Simulation summary

At the r2SCAN+rVV10 level, C<sub>14</sub>H<sub>10</sub>N<sub>4</sub>O<sub>6</sub> [P2<sub>1</sub>/c] shows an average volume per atom of 9.6 A^3/atom.
According to r2SCAN+rVV10, BiPtBaSb [Cmcm] has an average volume per atom of 29.1 A^3/atom.
According to r2SCAN+rVV10, ScHgNaBr<sub>6</sub> [P-31c] has an average volume per atom of 29.5 A^3/atom.
At the r2SCAN+rVV10 level, BiCaBaH [P4/nmm] shows an average volume per atom of 29.9 A^3/atom.
At the r2SCAN+U level, BaNdCuO<sub>5</sub>B [P4bm] shows an average volume per atom of 12.7 A^3/atom.
According to r²SCAN, OsK<sub>3</sub>Rb<sub>2</sub>O<sub>6</sub> [C2/m] has an average volume per atom of 17.8 A^3/atom.
At the r²SCAN level, Na2InGaO4 [P2/m] shows an average volume per atom of 11.3 A^3/atom.
At the r²SCAN level, GaZnPdIr [P4mm] shows an average volume per atom of 13.9 A^3/atom.
According to r²SCAN, Zr<sub>3</sub>Te [P4/mmm] has an average volume per atom of 22.5 A^3/atom.
According to r2SCAN+rVV10, C15H15ClCuN3 [Cmc21] has an average volume per atom of 11.1 A^3/atom.
According to r²SCAN, Pt<sub>3</sub>TcPu<sub>2</sub>Si<sub>4</sub> [P-4m2] has an average volume per atom of 17.4 A^3/atom.
According to r²SCAN, RuAgNaCl<sub>6</sub> [P-31c] has an average volume per atom of 23.4 A^3/atom.
According to r2SCAN+rVV10, C<sub>9</sub>H<sub>5</sub>FN<sub>2</sub>O<sub>3</sub> [P2<sub>1</sub>/c] has an average volume per atom of 10.1 A^3/atom.
At the r²SCAN level, GaInTeO<sub>6</sub> [P-31c] shows an average volume per atom of 11.4 A^3/atom.
At the r²SCAN level, AuPt<sub>2</sub>Ba<sub>2</sub> [Immm] shows an average volume per atom of 26.2 A^3/atom.
According to r²SCAN, AlCr<sub>5</sub> [Cmmm] has an average volume per atom of 13.3 A^3/atom.
At the r2SCAN+U level, FeAg<sub>2</sub>SbO<sub>6</sub> [P2<sub>1</sub>/c] shows an average volume per atom of 11.6 A^3/atom.
At the r²SCAN level, MnCuRbSe<sub>2</sub>S [P2<sub>1</sub>/m] shows an average volume per atom of 23.5 A^3/atom.
At the r2SCAN+rVV10 level, Ca<sub>2</sub>BaSbAs [P4mm] shows an average volume per atom of 39.4 A^3/atom.
At the r2SCAN+rVV10 level, C<sub>11</sub>H<sub>8</sub>FeN<sub>4</sub>O<sub>7</sub> [P-1] shows an average volume per atom of 11.2 A^3/atom.
At the r2SCAN+rVV10 level, PbCs<sub>4</sub>O<sub>4</sub> [P2<sub>1</sub>/c] shows an average volume per atom of 25.9 A^3/atom. As measured, it has a volume of 26.64 Å³/atom (diffraction).
According to r²SCAN, RuAlSrO<sub>6</sub> [P312] has an average volume per atom of 13.0 A^3/atom.
At the r²SCAN level, AgPt<sub>5</sub>Sc<sub>4</sub> [P4/mmm] shows an average volume per atom of 17.3 A^3/atom.
At the r2SCAN+U level, MoGa<sub>2</sub>MnO<sub>6</sub> [C2/c] shows an average volume per atom of 11.7 A^3/atom.
According to r²SCAN, SnIn<sub>2</sub>Pd<sub>3</sub>Y<sub>3</sub> [Amm2] has an average volume per atom of 21.7 A^3/atom.
According to r²SCAN, LaScGe3 [P63/mmc] has an average volume per atom of 22.3 A^3/atom.
At the r²SCAN level, Ga<sub>2</sub>RhNiY [I-4m2] shows an average volume per atom of 16.8 A^3/atom.
At the r²SCAN level, kappa-V<sub>4</sub>Hf<sub>9</sub>S shows an average volume per atom of 19.0 A^3/atom.
According to r²SCAN, In<sub>3</sub>NbTi<sub>4</sub> [I4/mmm] has an average volume per atom of 18.4 A^3/atom.
At the r2SCAN+rVV10 level, Sn<sub>2</sub>TeS<sub>6</sub> [P-31m] shows an average volume per atom of 23.8 A^3/atom.
According to r²SCAN, Nd4Ga2O9 [P21/c] has an average volume per atom of 15.6 A^3/atom.
According to r²SCAN, BiZn<sub>6</sub>Ag<sub>6</sub> [Immm] has an average volume per atom of 16.8 A^3/atom.